Computed values

crystal; symmetry; case; functional; remark; total magnetic moment per atom [Bohr magnetons per atom]; measured
PdNiF₆; R3̄; spin spiral with a rotation angle of 90°; HSE; -; 0.00; PdNiF6 (LiSbF6 type, R-3): saturation moment per atom = 0.177 μB (4.2 K, magnetization vs 1/H)
Mo₂FeB₂; P4/mbm; under biaxial strain of +2.4% in the (110) plane; GGA-PBEsol; -; 0.37; -
V3IrGaTe8; R3m; -; r²SCAN; -; 0.25; -
ilmenite-type NiTiO₃; -; -; r²SCAN; -; 0.00; saturation moment per atom = 0.446 μB (in a saturating field, 1.5 K, pulsed-field magnetisation)
Ru₆CoNi; Pm3̄; -; GGA-PBEsol; doubtful; 0.08; -
MnFe2Si3; Cmmm; -; DFT-LDA; -; 0.64; -
HfTa₂VO₈; C222; P = 3 GPa; MS2; -; 0.22; -
MnAu₂Ag₆; P1̄; +2% axial strain along [100] at fixed cross-section; r²SCAN; -; 0.49; -
UPt₂Sn; P6₃/mmc; under biaxial strain of +0.8% in the (0001) plane; DFT-LDA; -; 0.26; -
Fe₂Rh₅Pt; I4/mmm; +3% biaxial strain in (001), no Poisson relaxation; GGA-PBEsol; -; 0.98; -
V₂Fe; P3̄m1; at the lattice parameters of V₂Ru; SOGGA11; -; 0.00; -
CsVAs₂O₇; C2; under biaxial strain of +3% in the (010) plane; LAK; -; 0.18; -